Computed values

Crystal & Symmetry & Case & Method & Remark & Result & measured \\
\hline
hexagonal LiGeP & No. 186 & - & RPA@r²SCAN & - & formation energy from the elements -0.3 eV atom⁻¹ & - \\
hexagonal CuTlSe & No. 194 & - & r2SCAN meta-GGA & doubtful: the gap is so narrow that the bands may be crossed or inverted & calculated minimum direct band gap 0.414 eV & - \\
tetragonal AlGaSc2N4 & No. 82 & uniaxial strain ∥ [110]: +1.5% & DFT (PBEsol) & without LO-TO splitting & highest phonon wavenumber at q = 0 (without LO–TO splitting) 635 1/cm & - \\
Ti2Ag5 & I4/mmm & +1.5% uniaxial strain along [100] & EAM (force field) & - & volume 18 Å3/atom & - \\
Cu2ZnGeTe4 & Ama2 & +0.75% uniaxial strain along [010] & DFT (PBEsol) & - & calculated E_gap 0.0 eV & - \\
Mo4SnSTe9 & Cm & - & DFT-LDA & - & DOS within ~0.4 eV of EF 0.373 states/eV per atom & - \\
rhombohedral InAlGa4N6 & No. 146 & (11-20) in-plane biaxial strain of -1% & r2SCAN meta-GGA & - & volume 12 Å3/atom & - \\
rhombohedral VBiCl6 & No. 148 & uniaxial strain ∥ [0001]: -1% & BEEF-vdW & - & largest on-site spin moment 1.857 μ_B; ΔE vs. the undeformed cell 0.365 meV per atom; uniaxial stress (+ tensile, − compressive) -0.383 GPa & - \\
Y2Mo2O7 & Fd-3m & +2% biaxial strain in the (001) plane & MACE-MPA-0 (machine-learned potential) & - & volume 13 Å3/atom & unstrained Y2Mo2O7 (Fd-3m): volume = 12.17 Å³/atom (diffraction) \\
monoclinic SrGe3Te4 & No. 6 & - & HSE06 hybrid DFT & - & calculated minimum direct band gap 0.913 eV; median optical transition energy 2.827 eV & - \\
tetragonal Mn2NbZrGe2 & No. 99 & - & r2SCAN meta-GGA & - & volume 16 Å3/atom & - \\
orthorhombic Sb2Te2Se & No. 71 & - & PBEsol+D3(BJ) & - & volume 29 Å3/atom & Sb2Te2Se (R-3m): volume = 30.32 Å³/atom (302 K, diffraction) \\
orthorhombic Al6Zn6ScY2 & No. 69 & uniaxial strain ∥ [001]: +1.2% & PET-OMat-S (machine-learned potential) & - & volume 18 Å3/atom & - \\
monoclinic ScAl4LaO9 & No. 8 & - & BEEF-vdW & doubtful & hole effective mass (harmonic mean over directions) 3.808 m₀ & - \\
Mo3S4Te2 & P3m1 & -1% biaxial strain in the (0001) plane & rev-vdW-DF2 & - & ΔE vs. the undeformed cell 3.184 meV per atom; average in-plane stress (tensile positive) -2.342 GPa & - \\
triclinic BeRb4AsP & No. 1 & - & r2SCAN meta-GGA & doubtful & hole effective mass (harmonic mean over directions) 1.967 m₀ & - \\